Calculated properties

rev-vdW-DF2 run on HfSeH2 in R-3m, biaxial ε_∥ = -2%, (0001) plane finished: average volume per atom = 12.3 Å³ per atom
r2SCAN run on yttrium zirconium carbide (Y2ZrC3) in C2/m finished: average volume per atom = 15.2 Å³ per atom
CHGNet 0.3.0 (machine-learned potential) run on Bi2VSbO8 in I-4, at 10 GPa finished: average volume per atom = 12.6 Å³ per atom
PBEsol run on Cd2I3Cl3 in C2 (remark: doubtful) finished: average volume per atom = 42.1 Å³ per atom
PBEsol run on PbTe3 in P4/mmm finished: average volume per atom = 32.4 Å³ per atom
MACE-MPA-0 (machine-learned potential) run on AlZrCN in R3m finished: average volume per atom = 11.1 Å³ per atom
LDA run on BaPbF6 (barium hexafluoroplumbate) in R-3m finished: average volume per atom = 14.8 Å³ per atom [experiment: volume 15.08 Å³/atom (diffraction)]
r2SCAN-L run on barium calcium gold phosphide (BaCaAu2P2) in P-3m1 finished: average volume per atom = 23.2 Å³ per atom
r2SCAN run on Al2CO (aluminum monoxycarbide) in P-4m2 finished: average volume per atom = 11.1 Å³ per atom
PBEsol run on lime (calcium oxide) finished: average volume per atom = 13.5 Å³ per atom [experiment: volume 13.92 Å³/atom (298 K, diffraction)]
PET-MAD-S 1.6 (machine-learned potential) run on ordered Sn0.25Si0.75 in P-4m2 finished: average volume per atom = 23.5 Å³ per atom
HSE06 run on CoSi2 (cobalt disilicide) in I4/mcm finished: average volume per atom = 11.7 Å³ per atom [experiment: CoSi2 (Fm-3m): volume 12.87 Å³/atom (diffraction)]
PBEsol run on Sr2MnO2Cl2 in I4/mmm, under uniaxial strain of +1.6% in the [001] direction finished: average volume per atom = 17.8 Å³ per atom
r2SCAN run on PdAuSn4 intermetallic in P4/mmm finished: average volume per atom = 24.0 Å³ per atom
PBEsol run on Mg2ZrRh4In intermetallic in P4/mmm finished: average volume per atom = 15.6 Å³ per atom
PBEsol run on KNaSr2Br6 in R3 finished: average volume per atom = 35.5 Å³ per atom